According to HSE06, Ga on the B site (site 5 of 5) in AlB5N6 [P3m1] (doped with 5% gallium) has a calculated maximum gap around the Fermi energy of 4.382 eV and a calculated HOMO-LUMO gap of 4.382 eV.
At the HSE06 level, Nb on the Hf site in Sr2HfSnO6 [P21/c] (1 out of 4) shows a calculated maximum gap around the Fermi energy of 3.615 eV, a calculated HOMO-LUMO gap of 1.933 eV, a total magnetic moment per cell of 1 Bohr magnetons and a largest single-site spin moment (m_max) of 0.758 Bohr magnetons.
As measured, SrTiO3 (perovskite) has a band gap of 3.2 eV (n-type anode, band-gap light photon energy). According to HSE06, Ba substituting for Sr in SrTiO3 [R-3c] (1 in 8) (remark: doubtful) has a calculated maximum gap around the Fermi energy of 3.331 eV and a calculated HOMO-LUMO gap of 3.331 eV.
At the HISS level, CaGd2O4 [Fd-3m] shows a calculated maximum gap around the Fermi energy of 5.904 eV, a calculated HOMO-LUMO gap of 5.904 eV and a largest single-site spin moment (m_max) of 6.929 Bohr magnetons.
According to HSE06, As substituting for Sb in Ga4P3Sb [P1] (1 in 4) has a calculated maximum gap around the Fermi energy of 1.338 eV and a calculated HOMO-LUMO gap of 1.338 eV.
At the HSE06 level, neutral interstitial Xe in TlCrF6 [R-3] (32-atom supercell) shows a calculated maximum gap around the Fermi energy of 2.838 eV, a calculated HOMO-LUMO gap of 2.838 eV, a total magnetic moment per cell of 12 Bohr magnetons and a largest single-site spin moment (m_max) of 2.860 Bohr magnetons.
At the HISS level, a neutral vacancy on the O sublattice (site 3 of 4) in Lu2ZnO4 [C2/m] (28-atom supercell) shows a calculated maximum gap around the Fermi energy of 3.457 eV and a calculated HOMO-LUMO gap of 3.457 eV.
According to HSE06, neutral antisite Ga on the As sublattice in InGa4As2Sb3 [Cm] (30-atom supercell) has a calculated maximum gap around the Fermi energy of 0.265 eV and a calculated HOMO-LUMO gap of 0.000 eV.
Experiment gives Sc2O3 (cubic, Ia-3) a band gap of 6.0 eV. At the HSE06 level, B-type scandium oxide [C2/m] shows a calculated maximum gap around the Fermi energy of 5.209 eV and a calculated HOMO-LUMO gap of 5.209 eV.
As measured, MgO2 (Pa-3) has an optical gap of 4.41 eV (nanostructure, UV-Vis absorption). According to HSE06, pyrite-type magnesium peroxide has a calculated maximum gap around the Fermi energy of 6.566 eV and a calculated HOMO-LUMO gap of 6.566 eV.
At the r²SCAN0 level, Na6Ca3Ge3Se2Br16 [P1] (far pair) shows a calculated maximum gap around the Fermi energy of 3.304 eV and a calculated HOMO-LUMO gap of 3.304 eV.
At the mBEEF level, Bi on the Se site in Mg4SeTe3 [R3m] (1 out of 4) shows a calculated maximum gap around the Fermi energy of 1.696 eV and a calculated HOMO-LUMO gap of 0.367 eV.